Calculated properties

Compound & Space group & Case & Functional & Remark & E$_{form}$ [eV per atom] & measured \\
\hline
Ga$_{5}$PAs$_{2}$Sb$_{2}$ & Imm2, no. 44 & - & RPBE+D3 & doubtful: it includes the strain energy of another functional's geometry & -0.28 & - \\
InGa2Al2Sb5 & Cm & - & PBE & - & -0.15 & - \\
AgAsO$_{3}$ & C2/c, no. 15 & - & SevenNet-0 (machine-learned potential) & - & -0.86 & - \\
ZrSnSe4 & C2/m & - & PBE+D3(BJ) & - & -0.79 & - \\
ordered InP$_{0.5}$As$_{0.5}$ & I-42d, no. 122 & - & PBE+D3(BJ) & doubtful: it includes the strain energy of another functional's geometry & -0.19 & - \\
Co$_{3}$Cu$_{3}$Al$_{2}$ & R-3m, no. 166 & - & r2SCAN & doubtful: it includes the strain energy of another functional's geometry & -0.10 & - \\
In$_{3}$GaP$_{2}$Sb$_{2}$ & Fmm2, no. 42 & - & PBEsol & - & -0.11 & - \\
Cd$_{2}$PbO$_{4}$ & Fd-3m, no. 227 & - & LDA & - & -1.21 & - \\
TiVCN & P4/mmm & - & WC & doubtful: it includes the strain energy of another functional's geometry & -1.19 & - \\
Ti$_{2}$AlC MAX phase & - & - & WC & doubtful: it includes the strain energy of another functional's geometry & -0.79 & - \\
TiSi & Cmmm & - & PW91 & doubtful: it includes the strain energy of another functional's geometry & -0.50 & TiSi (Pnma): formation enthalpy = -143 kJ/mol (mass spectrometry) \\
ZrSn$_{3}$Se$_{8}$ & P-3m1, no. 164 & - & LAK & doubtful: it includes the strain energy of another functional's geometry & -0.55 & - \\
antimony selenide & - & atomically thin sheet & PBEsol & - & -0.21 & - \\
Tl$_{2}$PbSnTe$_{4}$ & C2/m, no. 12 & - & PET-OMAD-S (machine-learned potential) & - & -0.26 & - \\
Al$_{4}$PAs$_{2}$Sb & Cmmm, no. 65 & - & LDA & doubtful: it includes the strain energy of another functional's geometry & -0.21 & - \\
Ta2W2GeSi7 & Cm & - & PBE & doubtful: it includes the strain energy of another functional's geometry & -0.32 & - \\
SnPbSi$_{2}$Ge$_{4}$ & Fmm2, no. 42 & - & PBEsol & - & 0.15 & - \\
Hf$_{3}$Si$_{3}$N$_{8}$ & R3, no. 146 & - & PET-OMat-S (machine-learned potential) & - & -1.21 & - \\
ScNbSi$_{2}$ & Pmn2$_{1}$, no. 31 & - & LDA & doubtful: it includes the strain energy of another functional's geometry & -0.82 & - \\
TaAsO$_{5}$ & Pnma, no. 62 & - & PBE & - & -2.04 & - \\
Ti2VN3 & I4/mmm & - & PET-OMat-S (machine-learned potential) & - & -1.53 & - \\
PdPb$_{2}$ & I4/mcm, no. 140 & - & PBE & doubtful: it includes the strain energy of another functional's geometry & -0.18 & - \\
CoAgCu$_{2}$ & P-6m2, no. 187 & - & MACE-MPA-0 (machine-learned potential) & - & 0.23 & - \\
ZrCuSiAs & P4/nmm, no. 129 & - & PBEsol & - & -0.69 & - \\